Al in #225; PBEsol; volume 16.2 Å³/atom [observed: volume = 16.60 Å³/atom (diffraction)]